Ba₂ThSnO₆ (R3̄, rhombohedral) / AFQMC on the volume (with the RPA's size correction) / AFQMC equilibrium volume: 16.21 A^3/atom / AFQMC volume correction: -0.1 % / auxiliary-field QMC bulk modulus B: 133 GPa
HgCdO2 (R-3m) / AFQMC on the volume (with the RPA's size correction) / AFQMC equilibrium volume: 16.41 A^3/atom / AFQMC volume correction: 1.8 % / auxiliary-field QMC bulk modulus B: 81 GPa; vs measured: HgCdO2 (C2/m): volume = 15.04 Å³/atom (diffraction)
Mg4GeSiO8 (F-43m) / AFQMC on the volume (with the RPA's size correction) / AFQMC equilibrium volume: 9.72 A^3/atom / AFQMC volume correction: 0.3 % / auxiliary-field QMC bulk modulus B: 198 GPa
Al₂GeO₅ (C2/c, monoclinic) / AFQMC on the volume (with the RPA's size correction) / AFQMC equilibrium volume: 9.07 A^3/atom / AFQMC volume correction: 0.7 % / auxiliary-field QMC bulk modulus B: 229 GPa
Ba₄SnC₃ (C2/m, monoclinic) / AFQMC on the volume (with the RPA's size correction) / AFQMC equilibrium volume: 31.83 A^3/atom / AFQMC volume correction: -2.0 % / auxiliary-field QMC bulk modulus B: 35 GPa
NaSbF₆ (sodium antimony hexafluoride) (Fm3̄m, cubic) / AFQMC on the volume (with the RPA's size correction) / AFQMC equilibrium volume: 17.71 A^3/atom / AFQMC volume correction: -1.4 % / auxiliary-field QMC bulk modulus B: 28 GPa; vs measured: volume = 17.13 Å³/atom (diffraction)
NaSrGeNbO6 (R3) / AFQMC on the volume (with the RPA's size correction) / AFQMC equilibrium volume: 11.44 A^3/atom / AFQMC volume correction: -0.2 % / auxiliary-field QMC bulk modulus B: 197 GPa